MnNbO$_{4}$ [P$\bar{1}$, no. 2], pH: 0 by a Pourbaix diagram (r²SCAN, with tabulated energies of ions and oxides) → largest driving force to decompose in water at pH 0 from 1.23 to 1.8 V 0.24 eV per atom, largest share of its atoms other than O and H that dissolve or leave as gas at pH 0 from 1.23 to 1.8 V 50 %, volume of the solids with oxygen that it turns into where it is least stable at pH 0 from 1.23 to 1.8 V, over its own 0.6